Calculated properties

GGA-PBEsol gives rhombohedral Co₃CuAl₃ [R3m] (uniaxial [0001] strain of +1.5%) (remark: doubtful) a lattice constant a of 2.645 Å, a lattice constant c of 42.92 Å, a density of 6.155 g/cm³, a mean distance to the nearest neighbour of 2.470 Å, a shortest distance from Co to its first shell of neighbours of 2.404 Å and a longest distance from Co to its first shell of neighbours of 2.645 Å.
HSE06+D3 predicts that trigonal Ga₃Se₂S [P3m1] ((0001) biaxial strain, ε = +1.5%) has a lattice constant a of 3.758 Å, a lattice constant c of 24.01 Å, a density of 4.513 g/cm³, a mean distance to the nearest neighbour of 2.429 Å, a shortest distance from Ga to its first shell of neighbours of 2.381 Å and a longest distance from Ga to its first shell of neighbours of 2.458 Å.
r2SCAN meta-GGA gives monoclinic BaCaRh₄In₂ [P2/m] ((001) biaxial strain, ε = +2.4%) a lattice constant a of 6.090 Å, a lattice constant b of 4.728 Å, a lattice constant c of 7.320 Å, a density of 6.781 g/cm³, a mean distance to the nearest neighbour of 2.706 Å and a shortest distance from In to its first shell of neighbours of 2.666 Å.
r²SCAN+D3(BJ) predicts that monoclinic AsSe [P2₁/c] (P = 4 GPa) has a lattice constant a of 6.411 Å, a lattice constant b of 13.14 Å, a lattice constant c of 9.452 Å, a density of 5.596 g/cm³, a mean distance to the nearest neighbour of 2.383 Å and a shortest distance from Se to its first shell of neighbours of 2.376 Å. As measured, AsSe (monoclinic, P21/c) at ambient pressure has a density of 4.811 g/cm³. As measured, AsSe (P21/c) has a = 6.73 Å (single crystal, single-crystal X-ray diffraction, on the paper's own axes).
HSE06 hybrid DFT predicts that monoclinic WSe₃O₁₂ [C2] (uniaxial [001] strain of +2%) has a lattice constant a of 9.605 Å, a lattice constant b of 7.856 Å, a lattice constant c of 4.661 Å, a density of 6.600 g/cm³, a mean distance to the nearest neighbour of 1.788 Å and a shortest distance from O to its first shell of neighbours of 1.724 Å.
GGA-PBEsol gives 2H-ScCuO₂ a lattice constant a of 3.200 Å, a lattice constant c of 11.30 Å, a density of 4.656 g/cm³ and a mean distance to the nearest neighbour of 1.888 Å. Experimentally, ScCuO2 (P63/mmc) has a = 3.215, c = 11.386 Å (290 K, diffraction).
r2SCAN meta-GGA predicts that trigonal InGa₅P₂Sb₄ [P3m1] (P = 2 GPa) has a lattice constant a of 4.164 Å, a lattice constant c of 20.80 Å, a density of 5.384 g/cm³, a mean distance to the nearest neighbour of 2.515 Å, a shortest distance from In to its first shell of neighbours of 2.708 Å and a longest distance from In to its first shell of neighbours of 2.773 Å.
r2SCAN meta-GGA gives BeCu4S5 [R3m] (-0.5% biaxial strain in the (11-20) plane) a lattice constant a of 3.567 Å, a lattice constant c of 44.92 Å, a density of 4.239 g/cm³, a mean distance to the nearest neighbour of 2.190 Å, a shortest distance from S to its first shell of neighbours of 2.112 Å and a longest distance from S to its first shell of neighbours of 2.282 Å.